Calculated properties

With PBE, we obtain for HfLa2O6Pb in R-3 a mean atomic volume of 16.6 Å³ per atom.
Calculations on Fe in I4/mmm (+1.6% uniaxial strain along [100]) with SevenNet-0 (machine-learned potential) yield a mean atomic volume of 10.8 Å³ per atom. As measured, unstrained Fe (Im-3m) has a volume of 11.84 Å³/atom (diffraction).
With PBEsol, we obtain for AgAlSSe in I2_12_12_1 (-2% (001) biaxial strain) a cell parameter a of 5.572 Å, a unit cell dimension b of 5.726 Å, a unit-cell parameter c of 11.06 Å, a crystallographic density D_x of 4.630 g cm⁻³, an average nearest-neighbour interatomic distance of 2.353 Å and a distance from aluminum to the closest atom in its first coordination shell of 2.272 Å.
With PBE, we obtain for O4SiSn in Cmmm (strained +3.6% in shear between [100] and [001]) (remark: without LO-TO splitting) an ω_max(Γ) of 804 cm^-1.